Calculated properties

Compound & Space group & Case & Theory & Remark & Result & experimental value \\
\hline
CdZnO2 & Cm & - & PBEsol & - & mean distance between the cadmium site and the 4 closest atoms 2.170 Å & - \\
CrPdOSe & Pm & +3% uniaxial strain along [100] & SCAN & - & magnetic moment 0.00 μB/atom & - \\
Li$_6$SbFe$_5$O$_{12}$ & C2 & - & r2SCAN & - & maximum atom-resolved spin moment 4.090 Bohr magnetons & - \\
AgMn$_3$NbO$_6$ & R$\bar{3}$c & - & PBE+U & - & maximum atom-resolved spin moment 4.600 Bohr magnetons & - \\
CoPtSi$_2$ & P2$_1$ & +2.25% biaxial strain in the (010) plane, other dimensions held & MS2 & - & calculated band gap 0.00 eV & - \\
InGaAl₂S₆ & R3 & - & HSE06@PBE & - & calculated band gap 2.10 eV & - \\
Zr$_3$TiO$_6$Se$_2$ & Pm & at 6 GPa & LDA & - & m$_e$* 2.31 mₑ & - \\
In$_6$AlAs$_5$Sb$_2$ & Cm & +1% uniaxial strain along [010] & PBEsol & - & V/N 29.2 A^3/atom & - \\
cobalt niobate (CoNb$_2$O$_6$) & P4$_2$/mnm & - & rSCAN & - & magnetic moment 0.33 μB/atom & - \\
WMoS$_2$Se$_2$ & Pm & - & PBEsol & doubtful: it includes the strain energy of another functional's geometry & E$_f$ -0.81 eV per atom & - \\
Ba$_5$In$_4$S$_7$Te$_4$ & Imm2 & -1% biaxial strain in the (001) plane & revPBE+D3(BJ) & - & calculated min. direct gap 1.470 eV & unstrained Ba5In4S7Te4 (Imm2): band gap = 2.13 eV (optical absorption edge) \\
Ni$_4$GeSi$_3$ & R3 & - & PBEsol & - & V/N 11.6 A^3/atom & - \\
In$_2$PSb & P$\bar{4}$m2 & - & PET-OMAD-S (machine-learned potential) & - & Hill shear modulus 19.02 GPa; Young's modulus (Voigt–Reuss–Hill average) 51.66 GPa; C11 81.00 GPa; C12 60.63 GPa; C13 45.40 GPa; C33 82.40 GPa & - \\
InGaO$_3$ & R$\bar{3}$ & +2% biaxial strain in the (0001) plane & PBE & - & minimum optical phonon frequency ω$_{min}$ at the Γ point (imaginary modes negative) 120.8 cm^-1 & - \\
In$_2$NP & P$\bar{6}$m2 & - & RPBE & - & calculated band gap 0.00 eV & - \\
GaSc$_3$N$_4$ & P$\bar{4}$3m & - & PBE & - & calculated band gap 1.93 eV & - \\